Calculated properties

* Ga2AlPSb2 [No. 119]: GGA-PBEsol enthalpy of formation -0.15 eV/atom
* TaNbCN [No. 156]: r2SCAN+D3(BJ) (remark: doubtful: it includes the strain energy of another functional's geometry) enthalpy of formation -0.49 eV/atom
* B2 RuTi: optB88-vdW enthalpy of formation -0.79 eV/atom; vs measured: formation enthalpy = -154 kJ/mol, or -0.7981 eV/atom (calorimetry)
* intermetallic LiScAl6 [No. 225]: PET-OMAD-S (machine-learned potential) enthalpy of formation -0.28 eV/atom
* B3N2P [No. 44]: PET-OMAD-S (machine-learned potential) enthalpy of formation -0.63 eV/atom
* intermetallic NbTaW2 [No. 123]: GGA-PBE (remark: doubtful: it includes the strain energy of another functional's geometry) enthalpy of formation -0.05 eV/atom
* yttrium bismuth arsenide Y4BiAs3 [No. 221]: LAK (remark: doubtful: it includes the strain energy of another functional's geometry) enthalpy of formation -1.36 eV/atom
* vacancy-ordered double perovskite Cs2SnBr6 [Fm-3m]: SCAN (remark: doubtful: it includes the strain energy of another functional's geometry) enthalpy of formation -1.55 eV/atom
* niobium molybdenum nitride Nb3MoN4 [No. 187]: PET-OMat-S (machine-learned potential) enthalpy of formation -0.84 eV/atom
* ScGaPAs [P3m1]: PW91 enthalpy of formation -0.64 eV/atom
* HfZr2C2N [No. 156]: GGA-PBEsol enthalpy of formation -1.32 eV/atom
* zirconium scandium nickel silicide ZrScNi4Si4 [No. 65]: r²SCAN (remark: doubtful: it includes the strain energy of another functional's geometry) enthalpy of formation -0.83 eV/atom
* Ta2NbCN2 [No. 156]: PET-OMat-S (machine-learned potential) enthalpy of formation -0.92 eV/atom
* D022 TaGa3: LDA enthalpy of formation -0.24 eV/atom
* intermetallic Au2AgSn [No. 187]: GGA-PBEsol enthalpy of formation 0.00 eV/atom
* D022 titanium trialuminide [No. 139]: PET-OMAD-S (machine-learned potential) enthalpy of formation -0.41 eV/atom; vs measured: formation enthalpy = -34 kcal/mol